DFT (r2SCAN) predicts that Ti2CrC3 (space group Immm) has a largest atom-resolved magnetic moment of 1.68 μB, a saturation magnetisation μ_0M_s of 0.00 T, an absolute value of the spin polarization at E_F of 0.0 % and a ferromagnetic stabilization energy relative to the lowest competing magnetic order of -48.4 meV per magnetic atom.
DFT (r2SCAN) gives Cu₂La₂O₅ (space group Pbam) a largest atom-resolved magnetic moment of 0.51 μB, a saturation magnetisation μ_0M_s of 0.00 T and a ferromagnetic stabilization energy relative to the lowest competing magnetic order of -91 meV per magnetic atom.
r2SCAN+U+rVV10 predicts that WHICl (space group P2₁/m) has a largest atom-resolved magnetic moment of 1.04 μB, a saturation magnetisation μ_0M_s of 0.00 T and a ferromagnetic stabilization energy relative to the lowest competing magnetic order of -510 meV per magnetic atom.
In the lab, MnCr2S4 (Fd-3m) shows an ordered moment of 4.7 μB (powder, for Mn, 4.2 K, neutron diffraction). In the lab, MnCr2S4 (spinel, Fd-3m) shows a saturation moment per atom of 0.171 μB (1.5 K, extrapolated to zero field, magnetization). r2SCAN+rVV10 gives MnCr2S4 (space group C2/m) a largest atom-resolved magnetic moment of 4.20 μB, a saturation magnetisation μ_0M_s of 0.00 T and a ferromagnetic stabilization energy relative to the lowest competing magnetic order of -63 meV per magnetic atom.
r2SCAN+U+rVV10 predicts that VTi₂Cl₆ (space group C2/m) has a largest atom-resolved magnetic moment of 2.48 μB, a saturation magnetisation μ_0M_s of 0.00 T and a ferromagnetic stabilization energy relative to the lowest competing magnetic order of -33 meV per magnetic atom.
r2SCAN+U predicts that MoFeLi₃O₅ (space group P2₁) has a largest atom-resolved magnetic moment of 3.89 μB, a saturation magnetisation μ_0M_s of 0.00 T and a ferromagnetic stabilization energy relative to the lowest competing magnetic order of -74 meV per magnetic atom.
DFT (r2SCAN) predicts that GdPdPt (space group Pnma) (remark: the magnetic order is undecided) has a largest atom-resolved magnetic moment of 7.03 μB, a saturation magnetisation μ_0M_s of 0.00 T, an absolute value of the spin polarization at E_F of 0.0 % and a ferromagnetic stabilization energy relative to the lowest competing magnetic order of -2 meV per magnetic atom.
DFT (r2SCAN) gives AlIr₂Fe₂ (space group I4/mmm) a largest atom-resolved magnetic moment of 3.22 μB, a saturation magnetisation μ_0M_s of 1.29 T, an absolute value of the spin polarization at E_F of 20 % and a ferromagnetic stabilization energy relative to the lowest competing magnetic order of 32 meV per magnetic atom.
DFT (r2SCAN) predicts that MoPt2-type Pt₂V has a largest atom-resolved magnetic moment of 1.10 μB, a saturation magnetisation μ_0M_s of 0.00 T, an absolute value of the spin polarization at E_F of 0.0 % and a ferromagnetic stabilization energy relative to the lowest competing magnetic order of -49 meV per magnetic atom.
DFT (PBE) gives CrSeI (space group I4₁md) a largest atom-resolved magnetic moment of 2.89 μB, a saturation magnetisation μ_0M_s of 0.43 T and a ferromagnetic stabilization energy relative to the lowest competing magnetic order of 33 meV per magnetic atom.
r2SCAN+U gives strontium iron niobate (space group Cmmm) a largest atom-resolved magnetic moment of 3.92 μB, a saturation magnetisation μ_0M_s of 0.00 T and a ferromagnetic stabilization energy relative to the lowest competing magnetic order of -181 meV per magnetic atom.
DFT (r2SCAN) predicts that AlNi₃O₃N (space group Pm3̄m) has a largest atom-resolved magnetic moment of 1.45 μB, a saturation magnetisation μ_0M_s of 0.00 T and a ferromagnetic stabilization energy relative to the lowest competing magnetic order of -246 meV per magnetic atom.
DFT (PBE) gives Ga₂Eu (space group P6₃/mmc) a largest atom-resolved magnetic moment of 6.73 μB, a saturation magnetisation μ_0M_s of 1.20 T, an absolute value of the spin polarization at E_F of 64 % and a ferromagnetic stabilization energy relative to the lowest competing magnetic order of 12 meV per magnetic atom.
DFT (r2SCAN) predicts that Mn₂LiF₆ (space group P2₁/c) has a largest atom-resolved magnetic moment of 3.76 μB, a saturation magnetisation μ_0M_s of 1.02 T, an absolute value of the spin polarization at E_F of 100 % and a ferromagnetic stabilization energy relative to the lowest competing magnetic order of 5 meV per magnetic atom.
DFT (r2SCAN) predicts that Al₆Be₂Fe₄Gd (space group Immm) has a largest atom-resolved magnetic moment of 7.11 μB, a saturation magnetisation μ_0M_s of 0.05 T, an absolute value of the spin polarization at E_F of 42 % and a ferromagnetic stabilization energy relative to the lowest competing magnetic order of -4 meV per magnetic atom.
DFT (r2SCAN) predicts that MgVSiO4 (space group Imma) has a largest atom-resolved magnetic moment of 2.07 μB, a saturation magnetisation μ_0M_s of 0.00 T and a ferromagnetic stabilization energy relative to the lowest competing magnetic order of -306 meV per magnetic atom.
r2SCAN+rVV10 predicts that Ac₂GdO₄Br (space group P4/mmm) (remark: the magnetic order is undecided) has a largest atom-resolved magnetic moment of 6.91 μB, a saturation magnetisation μ_0M_s of 0.51 T and a ferromagnetic stabilization energy relative to the lowest competing magnetic order of 0.0 meV per magnetic atom.
DFT (r2SCAN) predicts that Al₂ZrSc (space group Amm2) (remark: the magnetic order is undecided) has a largest atom-resolved magnetic moment of 0.15 μB, a saturation magnetisation μ_0M_s of 0.00 T, an absolute value of the spin polarization at E_F of 0.0 % and a ferromagnetic stabilization energy relative to the lowest competing magnetic order of -2 meV per magnetic atom.
DFT (r2SCAN) gives MnZnSb (space group R3m) a largest atom-resolved magnetic moment of 3.87 μB, a saturation magnetisation μ_0M_s of 0.00 T, an absolute value of the spin polarization at E_F of 0.0 % and a ferromagnetic stabilization energy relative to the lowest competing magnetic order of -89 meV per magnetic atom.
DFT (r2SCAN) gives Co₄Mn₂TiSi (space group P4/mmm) a largest atom-resolved magnetic moment of 3.25 μB, a saturation magnetisation μ_0M_s of 1.25 T, an absolute value of the spin polarization at E_F of 90 % and a ferromagnetic stabilization energy relative to the lowest competing magnetic order of 228 meV per magnetic atom.
DFT (r2SCAN) gives Sr2MnOsO6 (space group C2/m) a largest atom-resolved magnetic moment of 3.13 μB, a saturation magnetisation μ_0M_s of 0.10 T, an absolute value of the spin polarization at E_F of 100 % and a ferromagnetic stabilization energy relative to the lowest competing magnetic order of -154 meV per magnetic atom.
DFT (r2SCAN) predicts that EuLi₂SiSe₄ (space group I4̄2m) has a largest atom-resolved magnetic moment of 6.92 μB, a saturation magnetisation μ_0M_s of 0.00 T and a ferromagnetic stabilization energy relative to the lowest competing magnetic order of -1 meV per magnetic atom.
DFT (PBE) predicts that Co₃V₂NbSb₃ (space group Imm2) has a largest atom-resolved magnetic moment of 1.44 μB, a saturation magnetisation μ_0M_s of 0.23 T, an absolute value of the spin polarization at E_F of 100 % and a ferromagnetic stabilization energy relative to the lowest competing magnetic order of 37 meV per magnetic atom.
DFT (r2SCAN) gives OsGaSrO₅ (space group C2/c) a largest atom-resolved magnetic moment of 1.17 μB, a saturation magnetisation μ_0M_s of 0.00 T and a ferromagnetic stabilization energy relative to the lowest competing magnetic order of -223 meV per magnetic atom.